Simulation summary

PBE run on face-centered cubic elemental ruthenium, Ni on a lattice site (Ni_{Ru}), 1 in 27 finished: electronic DOS in a window of about ±0.4 eV centered on the Fermi energy = 1.018 states/eV per atom
PBE+D3(BJ) run on TaSnTe4 (space group P2/m), sheet, 2 layers finished: work function φ = 4.93 eV
PET-OMat-S (machine-learned potential) run on Mg2PtSi (space group P63/mmc) finished: volume = 17.2 A^3/atom; vs measured: volume = 16.73 Å³/atom (diffraction)
PBEsol run on ZnMg5O6 (space group Cmmm), neutral Mg-site vacancy (V_{Mg}) (site 3 of 3), 24-atom cell, from the pure elements finished: E_f = 7.95 eV